DFT results

PbTi3O7 [P21/m, No. 11] was studied in r2SCAN, where its volume equals 12.2 Å³ per atom. MnZnGa4O8 [F-43m] was studied in PBEsol, where its volume equals 10.6 Å³ per atom. VTe4 [P4/nbm, No. 125] was studied in rVV10, where its volume equals 29.1 Å³ per atom. MgMoO4 [C2/c] was studied in rVV10, where its volume equals 12.1 Å³ per atom. Measurements on MgMoO4 (C2/m) find a volume of 13.23 Å³/atom (293 K, diffraction).